Calculated properties

SOGGA gives Cs2 Ni1 Rh1 S4 in P2/m (SL with (m, n) = (1, 1)) (remark: doubtful: it includes the strain energy of another functional's geometry) a formation energy of -0.61 eV per atom.

DFT-PBEsol predicts that ordered Cs0.5K0.5NbN2 in F-43m (remark: doubtful: two programs disagree under PBEsol) has a formation energy of -0.83 eV per atom.

When TaN (hexagonal) is measured, the formation enthalpy is -252.5 kJ/mol. DFT-PBEsol gives ε-TaN in P-62m a formation energy of -1.36 eV per atom.

hybrid DFT (HSE06) predicts that CsRhS2 in R-3m has a formation energy of -0.88 eV per atom.

BEEF-vdW predicts that Ag1 Au1 Cu4 in Amm2 (SL with (m, n) = (1, 1)) (remark: doubtful: it includes the strain energy of another functional's geometry) has a formation energy of 0.05 eV per atom.

PET-OMAD-S (machine-learned potential) gives Ag1 As1 In3 Sb1 Se2 in Pmm2 (SL with (m, n) = (3, 3)) a formation energy of -0.23 eV per atom.

DFT-PBEsol predicts that H1 In1 Sn1 Sr1 in P3m1 has a formation energy of -0.42 eV per atom.

HSE06+D3(BJ) gives S2 Sn1 Te2 Zr1 in Cm (remark: doubtful: it includes the strain energy of another functional's geometry) a formation energy of -0.83 eV per atom.

SevenNet-l3i5 (machine-learned potential) predicts that As2 Cu1 La1 Na1 Ni1 in P-6m2 (SL with (m, n) = (2, 2)) has a formation energy of -0.64 eV per atom.

DFT (r2SCAN) gives Al1 Ni1 Pd1 Pt1 in Pmmm a formation energy of -0.63 eV per atom.

PET-OMat-S (machine-learned potential) gives Cu3Ag3Sn2 in P21/m (2 + 2 superlattice) a formation energy of 0.02 eV per atom.

When Co2MnSi (Fm-3m) is measured, the formation enthalpy is -169.6 kJ/mol (powder, 298 K, high-temperature direct synthesis calorimetry). PET-OMat-S (machine-learned potential) predicts that Heusler Co2MnSi has a formation energy of -0.45 eV per atom.

DFT (r2SCAN) predicts that Bi1 In2 Ni1 Pd1 in P3m1 has a formation energy of -0.17 eV per atom.

RPA@r2SCAN gives CsPbP in R3m a formation energy of -0.35 eV per atom.

DFT (r2SCAN) gives ordered NaSrZn0.5Hg0.5Bi in P-4m2 (SL with (m, n) = (2, 2)) a formation energy of -0.60 eV per atom.

As measured, AgInSe2 (I-42d) has a formation enthalpy of -241.8 kJ/mol. DFT (r2SCAN) predicts that AgInSe2 in Pmn21 has a formation energy of -0.46 eV per atom.

DFT (LDA) predicts that ordered Ba0.5Sr0.5O2 in P-1 (SL with (m, n) = (2, 2)) (remark: doubtful: it includes the strain energy of another functional's geometry) has a formation energy of -2.21 eV per atom.

optB88-vdW gives Ag2 Lu1 Te4 Y1 in P-3m1 (SL with (m, n) = (2, 2)) (remark: doubtful: it includes the strain energy of another functional's geometry) a formation energy of -0.90 eV per atom.

vdW-DF-C09 gives Ir2 Ta1 V1 in P4/mmm (SL with (m, n) = (1, 1)) (remark: doubtful: it includes the strain energy of another functional's geometry) a formation energy of -0.57 eV per atom.

DFT (LDA) predicts that Ag1 Pd2 Sn1 in Fm-3m (remark: doubtful: it includes the strain energy of another functional's geometry) has a formation energy of -0.38 eV per atom.

MACE-MPA-0 (machine-learned potential) gives Co2PtPdCuSi in P-4m2 (2 + 2 superlattice) a formation energy of 0.02 eV per atom.

DFT (r2SCAN) gives C15 ZrV2 in Fd-3m a formation energy of 0.08 eV per atom.

OFR2 predicts that Bi1 Sb1 Ta2 Zr4 in P4/mmm (SL with (m, n) = (1, 1)) has a formation energy of -0.28 eV per atom.

DFT-PBEsol gives ordered Cd0.5Hg0.5P2 in F222 a formation energy of -0.04 eV per atom.

r2SCAN+rVV10 gives Ni1 Pt2 Zr3 in P21/m a formation energy of -0.93 eV per atom.

WC gives ordered CsZnAs0.5P0.5 in P-6m2 (SL with (m, n) = (1, 1)) (remark: doubtful: it includes the strain energy of another functional's geometry) a formation energy of -0.42 eV per atom.

DFT-PBEsol predicts that C1 Ca3 Mg1 in Pm-3m has a formation energy of 0.15 eV per atom.

DFT-PBEsol gives Sr4NiCo3 in Pmm2 a formation energy of 0.25 eV per atom.

DFT (r2SCAN) gives ordered In0.25Al0.5Ga0.25As0.25P0.25Sb0.5 in P1 (SL with (m, n) = (2, 2)) a formation energy of -0.37 eV per atom.

r2SCAN+rVV10 predicts that Co2 Ga2 Sr1 in Fddd has a formation energy of -0.14 eV per atom.

DFT-PBEsol gives Ga2 V1 Zn1 in I-4m2 a formation energy of -0.16 eV per atom.

MACE-MPA-0 (machine-learned potential) gives Mg1 Pb2 Se4 Sn1 in C2/m a formation energy of -0.67 eV per atom.